First-principles data

| crystal | symmetry | system | theory | remark | result | measured |
|---|---|---|---|---|---|---|
| Sr-La-Ni compound SrLaNi10 | Pmmm, #47 | Ag-for-Ni substitution (Ag_Ni) (site 3 of 5), substitution level 1/20 | PBEsol | - | lattice constant a 3.935 Å; lattice constant b 4.992 Å; lattice constant c 8.604 Å; mean distance from the doped site to its 6 nearest neighbours 2.522 Å; change in volume per atom 2.491 % | - |
| MgTi3Co4 | R-3m | Ru substituting for Co (next to 6 Co, 1 Mg and 7 Ti), 1 in 16 | r²SCAN | doubtful | lattice constant a 4.220 Å; lattice constant c 20.70 Å; mean distance from the doped site to its 14 nearest neighbours 2.760 Å; change in volume per atom 0.641 % | - |
| ordered Hg0.4Zn0.6Te | Cm, #8 | Ga-for-Hg substitution (Ga_Hg) (site 1 of 2), substitution level 1/6 | r²SCAN | - | lattice constant a 7.713 Å; lattice constant b 4.443 Å; lattice constant c 18.37 Å; mean distance from the doped site to its 4 nearest neighbours 2.707 Å; change in volume per atom -0.134 % | - |
| monoclinic AgCNS | - | - | PBEsol | - | lattice constant a 9.183 Å; lattice constant b 7.818 Å; lattice constant c 7.798 Å | a = 8.774, b = 7.972, c = 8.182 Å (X-ray diffraction, on the paper's own axes) |
| SrSnO3 | Imma | Rb substituting for Sr, 1 in 6 | r²SCAN | - | lattice constant a 5.750 Å; lattice constant b 8.112 Å; lattice constant c 5.783 Å; mean distance from the doped site to its 5 nearest neighbours 2.867 Å; change in volume per atom 1.154 % | - |
| platinum cobalt oxide PtCoO2 | R-3m, #166 | - | r²SCAN | - | lattice constant a 2.823 Å; lattice constant c 17.79 Å | a = 2.823, c = 17.808 Å (delafossite, hexagonal setting, powder XRD) |
| scandium telluride Sc8Te | P-62m, #189 | - | r²SCAN | - | lattice constant a 8.475 Å; lattice constant c 3.539 Å; density 3.675 g/cm³; mean distance to the nearest neighbour 3.055 Å; shortest distance between two atoms 2.958 Å | - |
| francium thallium aluminum fluoride Fr2TlAlF6 | Fm-3m, #225 | Ge-for-Al substitution (Ge_Al), substitution level 1/4 | r²SCAN | - | lattice constant a 9.203 Å; mean distance from the doped site to its 6 nearest neighbours 1.964 Å; change in volume per atom 2.251 % | - |
| V8Zn | I4/mmm | - | r²SCAN | - | lattice constant a 8.820 Å; lattice constant c 3.084 Å | - |
| yttrium copper silicide YCuSi | P4/nmm, #129 | Pb-for-Si substitution (Pb_Si), substitution level 1/8 | r²SCAN | - | lattice constant a 4.140 Å; lattice constant c 6.619 Å; mean distance from the doped site to its 4 nearest neighbours 2.756 Å; change in volume per atom 3.114 % | - |
| Y-Ag-Al compound YAg5Al7 | C2, #5 | Ga-for-Al substitution (Ga_Al) (next to 6 Ag, 7 Al and 1 Y), substitution level 1/14 | r²SCAN | - | lattice constant a 10.72 Å; lattice constant b 8.968 Å; lattice constant c 5.497 Å; mean distance from the doped site to its 14 nearest neighbours 3.058 Å; change in volume per atom 0.126 % | - |
| Y-Zr-Zn compound YZr2Zn9 | C2/m, #12 | Na-for-Zr substitution (Na_Zr), substitution level 1/6 | r²SCAN | - | lattice constant a 9.088 Å; lattice constant b 5.243 Å; lattice constant c 8.876 Å; mean distance from the doped site to its 16 nearest neighbours 3.138 Å; change in volume per atom 0.321 % | - |